First-principles data

According to HSE12s, AlNi<sub>2</sub>Cu<sub>3</sub> intermetallic [P6/mmm] has a theoretical bandgap of 0.0 eV.
At the HSE06 level, SrSnO<sub>3</sub> (strontium tin oxide) [Cmcm] shows a theoretical bandgap of 4.1 eV. In the lab, SrSnO3 (Pnma) shows an optical gap of 4.1 eV (roughly, an indirect gap, at an unstated temperature).